Calculated properties

MnPSe<sub>3</sub> [R-3] was studied in r²SCAN+rVV10 (remark: not the ground state), where its largest local spin magnetic moment μ<sub>spin</sub> equals 4.362 μB. Measurements on it find an ordered moment of 4.666 μB (layered rhombohedral, powder, for Mn, 15 K, neutron magnetic PDF).

Within revPBE, MnCs<sub>2</sub>F<sub>6</sub> [Fm-3m] is found to have a largest local spin magnetic moment μ<sub>spin</sub> of 2.700 μB.